| formula | space group | system | method | remark | result | observed |
|---|---|---|---|---|---|---|
| orthorhombic InMg2AgSe4 | Pmn2_1 | neutral selenium vacancy defect (Vac_{Se}) | r²SCAN | - | ΔM_tot per vacancy 0.00 μ_B | - |
| rhombohedral InYTe3 | R3m | - | r²SCAN | - | ΔH_f -1.06 eV/atom | - |
| cubic GaNi7Si16 | Fm-3m | - | r²SCAN | - | K_0 146 GPa | - |
| orthorhombic hafnium digermanide(021) | Cmcm | - | r2SCAN+rVV10 | - | E_vac − E_F 4.69 eV | - |
| zircon-type lutetium(III) phosphate | - | - | r²SCAN | - | ΔH_f -3.26 eV/atom | formation enthalpy -1956 kJ/mol (powder, 298.15 K, oxide-melt solution calorimetry) |
| zircon-type LuVO4 | I41/amd | - | G₀W₀@r2SCAN | - | calculated E_g^QP (G₀W₀) 5.11 eV | band gap 3.79 eV (normal-incidence reflectance maximum) |
| tetragonal InWTi2(001) | P4/mmm | - | r²SCAN | - | adsorption energy E_ads of F at the r2SCAN level -2.271 eV | - |
| trigonal As2Se | P-3m1 | - | r2SCAN+D4 | - | K_0 37 GPa | - |
| orthorhombic PdEr4Te3 | Cmmm | - | r2SCAN+rVV10 | - | elastic shear modulus 33 GPa; modulus of elasticity 84 GPa | - |
| 2H-SiC | P63mc | Pb on Si's site | the study of a defect (r2SCAN, against HSE06's band edges) | - | mid-gap defect formation energy in the most favourable chemical-potential limit 4.43 eV | - |
| orthorhombic Ag4Li9 | Fmm2 | - | r²SCAN | - | elastic shear modulus 15 GPa; modulus of elasticity 38 GPa | - |
| monoclinic PdNb2Te6 | C2/m | - | vdW-DF-cx | - | V/N 25.4 Å^3/atom | - |
| rhombohedral Ti3La4O12 | R-3 | - | TASK | - | calculated E_g^dir − E_g (TASK) 0.00 eV | - |
| monoclinic tetraboron carbide(201) | Cm | - | r2SCAN+rVV10 | may be polar | E_surf 3.86 J m-2 | - |
| tetragonal Cu2SBr | I-42d | - | r²SCAN | - | V/N 20.0 Å^3/atom | - |
| SrCa7Mg4O12 | P3m1 | (11-20) surface | r²SCAN | - | E_surf 1.08 J m-2 | - |
| monoclinic copper cadmium germanium sulfide | Pc | - | r2SCAN+rVV10 | - | ΔH_f -0.51 eV/atom | - |
| rhombohedral Tb3Se2(01-15) | R-3m | - | r2SCAN+rVV10 | - | E_surf 0.81 J m-2 | - |
| Zr4CoN2 | Cmcm | - | r²SCAN | - | magnetic moment per atom 0.00 μB per atom | - |
| Y5HfN6 | C2/m | (131) surface | r²SCAN | on (131), next to N and Y | H2 dissociation barrier relative to the adsorbed molecule at the r2SCAN level 0.35 eV; activation barrier E_a for dissociative adsorption of H2(g) calculated with the r2SCAN functional 0.237 eV; energy of dissociatively adsorbed H2 with adjacent fragments, using the r²SCAN functional -0.17 eV; r2SCAN TS energy for H2 dissociation relative to the gas-phase molecule and clean surface 0.24 eV | - |
| orthorhombic Pr2SiN3(021) | Cmce | - | r²SCAN | - | E_surf 1.03 J m-2 | - |
| hexagonal Pb2RuHf6 | P-62m | - | r²SCAN | - | calculated density 13.50 g/cm^3; formation energy with respect to competing phases 14 meV/atom; atomization energy per atom 5.83 eV/atom; density of states at the Fermi level 0.72 per eV per atom | - |
| cubic Mn7SrO12(321) | Im-3 | - | r²SCAN | - | E_surf 1.35 J m-2 | - |
| triclinic BeLiBO3 | P-1 | - | r2SCAN+rVV10 | - | calculated density 2.48 g/cm^3; formation energy with respect to competing phases 16 meV/atom; atomization energy per atom 6.09 eV/atom | - |